Simulation summary

tetragonal PbTiO3 (P4mm), +1% biaxial strain in the (110) plane by PBE => (110) out-of-plane strain -0.386 %
tetragonal InScN2 (P4/mmm, No. 123), [110] axis strained by -3%, remaining dimensions unchanged by PBEsol => minimum optical phonon frequency ω_min at the Γ point (imaginary modes negative) 144.1 cm⁻¹
InBiNi2O6 (R3) by CHGNet 0.3.0 (machine-learned potential) => K_0 91 GPa
tetragonal SnGeSi14 (P-42m, No. 111), biaxial ε_∥ = +0.8%, (001) plane by PBE => unit cell dimension a 5.599 angstrom, lattice parameter c 11.04 angstrom, density 2.805 g cm⁻³, ⟨d_NN⟩ 2.399 angstrom, min. Si–1NN distance 2.378 angstrom, d_max from Si to its first coordination shell 2.557 angstrom
InAl2AsSb2 (P3m1) by PBE => K_0 48 GPa
monoclinic ZnMgO2 (Cm, No. 8), -0.75% [100] uniaxial strain by PBE => d_max from O to its first coordination shell 2.022 angstrom, average strain perpendicular to the loading direction 0.237 %
ReVSe2S2, atomically thin sheet, uniaxial strain of +1% in the sheet plane, transverse to the shortest primitive vector by r2SCAN (remark: doubtful) => IP 5.52 eV
monoclinic SnGeTe2 (Pm, No. 6), +3% biaxial strain parallel to (001), zero out-of-plane strain by PBE => E_strain 13.04 meV/atom, average of the two in-plane principal stresses (tension taken as positive) 2.059 GPa
trigonal GaBNP (P3m1, No. 156) by WC => volume per atom 11.9 Å³ per atom
orthorhombic GeSi3 (Pmn21, No. 31) by PBEsol => d_max from Ge to its first coordination shell 2.402 angstrom
BiAsSe2Te, atomically thin sheet, isotropic in-plane strain of +2% by HSE03 (remark: doubtful) => IP 6.29 eV
rhombohedral Fe2S3 (iron sesquisulfide) (R-3c, No. 167) by PBE (remark: doubtful) => mean density of states in a window of roughly ±0.2 eV centred on E_F 0.486 states/eV per atom
trigonal Zn5CdS5Se (P3m1, No. 156), biaxial ε_∥ = -0.8%, (10-10) plane by PBE => volume per atom 21.5 Å³ per atom
V2NiS5, sheet, on the lattice of Ta2NiS5 by PBE => ⟨d_NN⟩ 2.287 angstrom, thickness between the outermost atoms 3.739 angstrom, V-site bond length averaged over the 8 nearest neighbours 2.483 angstrom
trigonal NbHf2O6 (P-3m1, No. 164) by MACE-MPA-0 (machine-learned potential) => minimum optical phonon frequency ω_min at the Γ point (imaginary modes negative) 89.08 cm⁻¹
tetragonal MnSr2S4 (I4/mmm, No. 139) by PET-OMat-S (machine-learned potential) => minimum optical phonon frequency ω_min at the Γ point (imaginary modes negative) -49.96 cm⁻¹
orthorhombic GeSn3O8 (Immm, No. 71) by WC (remark: doubtful: the gap is so narrow that the bands may be inverted) => hole eff. mass (directional harmonic avg.) 1.436 m_0
SnSb2Te4 (R-3m) by LDA => volume per atom 31.2 Å³ per atom [experiment: volume = 31.94 Å³/atom (diffraction)]
trigonal Ni2EuKAs2 (P-3m1, No. 164) by PET-OMat-S (machine-learned potential) => minimum optical phonon frequency ω_min at the Γ point (imaginary modes negative) 65.27 cm⁻¹
orthorhombic ZnHgPI (Pmm2, No. 25) by GW (G0W0@PBE) => theoretical smallest direct gap 2.045 eV
rock-salt InN (Fm-3m) by PBEsol => VRH shear modulus G 104.9 GPa, Young's modulus (Voigt–Reuss–Hill average) 263.3 GPa, elastic stiffness constant C11 287.9 GPa, elastic stiffness constant C12 124.8 GPa, elastic stiffness constant C44 124.1 GPa, Voigt-Reuss-Hill Poisson ratio ν_VRH 0.255
Pb8S2Se3Te3 (Pmm2) by PBEsol (remark: doubtful: it includes the strain energy of another functional's geometry) => formation energy per atom -0.42 eV per atom
trigonal VNbTiN3 (P3m1, No. 156), biaxial ε_∥ = +1.6%, (11-20) plane by PW91 => mean density of states in a window of roughly ±0.2 eV centred on E_F 0.486 states/eV per atom
cubic Na3PSe4 (I-43m) by PBEsol (remark: doubtful: it includes the strain energy of another functional's geometry) => formation energy per atom -0.73 eV per atom
tetragonal CuNa2KO2 (I4mm, No. 107) by MACE-MPA-0 (machine-learned potential) => volume per atom 17.6 Å³ per atom
tetragonal Cu2FCl (P4/mmm, No. 123), external pressure of 8 GPa by PBE+U => volume per atom 12.9 Å³ per atom
Cd2Zn3Se2Te3 (Cm) by r2SCAN => volume per atom 28.6 Å³ per atom
cubic CdSe (cadmium(II) selenide) (Fm-3m, No. 225), +2.4% [111] uniaxial strain by PBE => minimum optical phonon frequency ω_min at the Γ point (imaginary modes negative) 76.69 cm⁻¹
RbAu4In6 (P-6m2) by PBEsol+D3 => mean density of states in a window of roughly ±0.4 eV centred on E_F 0.342 states/eV per atom
trigonal W4Se5Te3 (P3m1, No. 156) by LDA (remark: doubtful: it includes the strain energy of another functional's geometry) => formation energy per atom -0.39 eV per atom
tetragonal Ga3Sb2As (I-4m2, No. 119) by revPBE => volume per atom 28.6 Å³ per atom
Zn2SeTe (P3m1), -1.5% biaxial strain in the (11-20) plane by Stillinger-Weber (force field) => minimum optical phonon frequency ω_min at the Γ point (imaginary modes negative) 75.77 cm⁻¹